Calculated properties

According to HSE06 hybrid DFT, Sn2CuPd2Au in P3m1 has an atomic volume of 17 Å³ per atom.

According to PET-OMAD-S (machine-learned potential), TiW2ZrC4 in C2/m (+0.8% biaxial strain in the (001) plane) has an atomic volume of 11 Å³ per atom.

At the HSE06+D3 level, Sn3Hf2S6Se4 in P3m1 (at 3 GPa) shows a theoretical Eg^dir of 1.870 eV and a hole effective mass (harmonic mean over directions) of 0.335 m₀.

At the DFT (PBEsol) level, murdochite-type MnMg6O8 shows an atomic volume of 10 Å³ per atom.

According to r2SCAN meta-GGA, Hg3BeS2Se2 in R3m has an atomic volume of 25 Å³ per atom.

According to N12, VNi2CuS4 in P-42m has a near-EF spin polarization of -43.19 % and a maximum spin magnetic moment on a single atom of 0.497 Bohr magnetons.

At the AM05 level, Al3Ni2 in I4/mmm (+2.4% uniaxial strain along [100]) shows an average DOS within approximately ±0.2 eV of the Fermi level of 0.267 states/eV per atom.

According to TPSS, Hf2SnCa3O9 in P4/mmm (at 1.5 GPa) has a hole effective mass (harmonic mean over directions) of 1.333 m₀.

At the r²SCAN+D3(BJ) level, B3N2P in Fmm2 (at 2 GPa) shows a median ħω of optical transitions of 4.840 eV.

Experiment gives PuPt (Cmcm) a saturation moment per atom of 0.11 μB (magnetisation). According to r2SCAN meta-GGA, PuPt in Cmcm has a net magnetization of 2.7 Bohr magnetons per atom.

According to EAM (force field), Al5MoTi6 in Cmmm (remark: without LO-TO splitting) has a maximum zone-center phonon frequency (no LO-TO splitting) of 284 cm⁻¹.

At the DFT (PBEsol) level, InFeRuTa in F-43m shows a bulk modulus B0 of 232 GPa.

At the r2SCAN meta-GGA level, Zn8AlGa in C2/m shows an atomic volume of 15 Å³ per atom.

At the DFT (PBEsol) level, Os2PO5 in I41/amd (-3% uniaxial strain along [001], other dimensions held) (remark: doubtful) shows a strain energy of 7.739 meV atom⁻¹.

At the PET-OMAD-S (machine-learned potential) level, Ti2WZr2C5 in R-3m shows a formation energy per atom of -0.7 eV per atom.

According to PET-OMAD-S (machine-learned potential), GaCu2PdSc4 in R-3m has an atomic volume of 17 Å³ per atom.